Crystal, Space group, System, Method, Remark, ω_max(Γ) [cm-1], observed
CaGa2As2, R-3m, uniaxial strain ∥ [11-20]: -2%, GGA-PBE, without LO-TO splitting, 265, -
WMoS2Te2, P-6m2, -, LDA, without LO-TO splitting, 437, -
ordered Sc0.5Ga0.5N, R-3m, constrained to the ScInN2 lattice, SevenNet-0+D3(BJ) (machine-learned potential), without LO-TO splitting, 542, -
Th3Ge2, P4/mbm, -1.5% biaxial strain in the (001) plane, r²SCAN, without LO-TO splitting, 188, -
CuAu-I-type GaSb0.5As0.5, -, biaxially strained by +0.8% in the (100) plane, optB88-vdW, without LO-TO splitting, 233, -
Ge3Si5, Amm2, "+2% biaxial strain in the (100) plane, other dimensions held", GFN1-xTB (tight binding), without LO-TO splitting, 403, -
InB3N3P, Pmm2, -, PET-OMat-S+D3(BJ) (machine-learned potential), without LO-TO splitting, 1422, -
ordered Sc0.75In0.25N, C2/m, at 1.5 GPa, GGA-PBE, without LO-TO splitting, 602, -
HgBr2, P42/nmc, -1% biaxial strain in the (001) plane, LDA, without LO-TO splitting, 174, -
magnesium orthostannate, P-3m1, -, rigid-ion Morse (force field), without LO-TO splitting, 808, -
Mg2GeO4, P-3m1, -, GGA-PBE, without LO-TO splitting, 748, "Mg2GeO4 (Fd-3m): highest zone-centre phonon 777 cm⁻¹ (powder, Raman)"
zinc(II) fluoride, Pbcn, -, GGA-PBE, without LO-TO splitting, 477, "ZnF2 (rutile, P42/mnm): highest zone-centre phonon 522 cm⁻¹ (B2g Raman)"
alpha-SnO, P4/nmm, "+1.5% biaxial strain in the (001) plane, other dimensions held", LDA, without LO-TO splitting, 446, -
Sc2Se2Te, R3m, -1.5% biaxial (0001) strain at constant perpendicular cell length, PBE+D3(BJ), without LO-TO splitting, 281, -
Sn5Si3, R3m, -, GFN1-xTB (tight binding), without LO-TO splitting, 354, -
CuTl5Se8, P-42m, -, LDA, without LO-TO splitting, 202, -